First-principles data

- Ti4Ni2O (Fd-3m): RPBE isotropic shear modulus 70.1 GPa, isotropic Young's modulus 183 GPa, isotropic Poisson's ratio 0.308, elastic constant C11 256 GPa, elastic constant C12 110 GPa, elastic constant C13 110 GPa; vs experiment: Ti4Ni2O (phase not stated): Young's modulus = 261.9 GPa (reaction phase in brazed joint, nanoindentation)
- dimorphite (tetraarsenic trisulfide): RPBE (remark: it relaxed far from the starting structure) lattice constant a 11.105 Å, lattice constant b 11.091 Å, lattice constant c 11.707 Å; vs experiment: a = 9.12, b = 7.99, c = 10.1 Å (diffraction, on the paper's own axes)
- TlAgSe2 (P-31m): HSEsol volume 27.1 Å³ per atom; vs experiment: volume = 28.01 Å³/atom (diffraction)
- CsCl-type caesium auride: revTPSS lattice constant a 4.237 Å; vs experiment: a = 4.258 Å (293 K, diffraction)
- rhombohedral elemental bismuth: PBE0 elastic constant C33 27.9 GPa, elastic constant C44 16.1 GPa, elastic constant C66 25.4 GPa; vs experiment: C33 = 37.9 GPa (α-As type), C44 = 11.5 GPa (α-As type), C66 = 17.65 GPa (trigonal, single crystal)
- Sr3Cu2Sc2O5S2 (I4/mmm): HSE volume 15.4 Å³ per atom; vs experiment: volume = 15.42 Å³/atom (diffraction)
- KY(TeO3)2 (Pnma): SCAN theoretical band gap 3.33 eV
- BaNd2ZnO5 (I4/mcm): HSEsol volume 14.3 Å³ per atom; vs experiment: volume = 14.72 Å³/atom (diffraction)
- Nd2Te3 (dineodymium tritelluride) (Pnma): vdW-DF-cx volume 31.6 Å³ per atom; vs experiment: volume = 31.72 Å³/atom (153 K, diffraction)
- NaCl-type baria: optB88-vdW (remark: without LO-TO splitting) highest zone-center phonon 108 cm⁻¹; vs experiment: highest zone-centre phonon = 146 cm⁻¹ (infrared TO mode)
- B2 thallium monobromide: revPBE (remark: negative for an imaginary frequency, so the structure is unstable in this method; without LO-TO splitting) highest zone-center phonon -25 cm⁻¹; vs experiment: zone-centre TO phonon = 43 cm⁻¹ (infrared reflectivity oscillator fit)
- cubic barium difluoride: MACE-MPA-0 (a learned potential that was trained on PBE), at its own relaxed structure and not DFT's volume 20.9 Å³ per atom; vs experiment: volume = 19.86 Å³/atom (diffraction)
- C15 LuFe2 (Fd-3m): revPBE+D3 magnetic moment 0.97 μB per atom; vs experiment: saturation moment per atom = 0.95 μB (lower end of the range 2.85-3.00 quoted from two earlier measurements)
- K2AgVS4 (Fddd): r²SCAN formation energy -1.12 eV per atom
- Zr2SnC MAX phase (P63/mmc): r2SCAN+rVV10 cohesive energy 6.70 eV per atom
- Eu3Fe5O12 (EuIG) (Ia-3d): LDA lattice constant a 12.122 Å; vs experiment: a = 12.498 Å (garnet)
- Li4GeS4 (Pnma): r²SCAN lattice constant a 14.056 Å, lattice constant b 7.744 Å, lattice constant c 6.172 Å; vs experiment: a = 14.034, b = 7.755, c = 6.15 Å (diffraction, on the paper's own axes)
- β-Ga2O3 (C2/m): LAK lattice constant a 12.371 Å, lattice constant b 3.074 Å, lattice constant c 5.859 Å, cell angle β 103.79 degrees; vs experiment: a = 12.219, b = 3.04, c = 5.805 Å (monoclinic beta, ceramic, powder XRD, on the paper's own axes)
- C15 NbCo2 (Fd-3m): r2SCAN+rVV10 formation energy -0.07 eV per atom; vs experiment: formation enthalpy = -13.7 kcal/mol (298 K)
- Tl2Te3 (dithallium tritelluride) (Cc), lattice parameters and atomic positions from r2SCAN+rVV10: G0W0@r2SCAN theoretical least direct gap 1.13 eV; vs experiment: Tl2Te3 (C2/c): band gap = 0.7 eV (single crystal, conductivity and Hall effect)
- diamond cubic elemental silicon (Fd-3m): BEEF-vdW bulk modulus 90 GPa; vs experiment: bulk modulus = 99.2 GPa
- MnPSe3 (R-3): GGA-PBE lattice constant a 6.392 Å, lattice constant c 22.970 Å; vs experiment: a = 6.38, c = 20.023 Å (295 K, powder X-ray diffraction)
- CaB6 (calcium boride) (Pm-3m): GGA-PBEsol lattice constant a 4.126 Å; vs experiment: a = 4.152 Å
- Be4B (P4/nmm): r2SCAN, at 300 K with vibrations volume 8.0 Å³ per atom; vs experiment: volume = 8.00 Å³/atom (diffraction)
- VOCl (vanadium oxymonochloride) (Pmmn), r2SCAN+U+rVV10 relaxed structure: G0W0@HSE06 theoretical band gap 3.58 eV; vs experiment: band gap = 2.0 eV (bulk)
- PtHg2 (P4/mmm): OFR2 lattice constant a 4.734 Å, lattice constant c 2.933 Å; vs experiment: a = 4.68, c = 2.91 Å
- MnSO4 (Cmcm): GGA-PBEsol volume 12.0 Å³ per atom; vs experiment: volume = 12.09 Å³/atom (diffraction)
- Cs2AgF4 (Cmce): HSE spin moment of Ag 0.60 μB
- ReB4 (P63/mmc): rev-vdW-DF2 isotropic shear modulus 221 GPa, isotropic Young's modulus 536 GPa, isotropic Poisson's ratio 0.214, elastic constant C11 571 GPa, elastic constant C12 129 GPa, elastic constant C13 123 GPa
- garnet-type Co3Al2Si3O12: PBE+U volume 9.7 Å³ per atom; vs experiment: volume = 9.41 Å³/atom (diffraction)
- D022 VNi3 (I4/mmm): revPBE+D3 spin moment of V 0.00 μB, spin moment of Ni 0.00 μB
- vacancy-ordered double perovskite cesium hexabromostannate(IV) (Fm-3m): GGA-PBEsol volume 35.0 Å³ per atom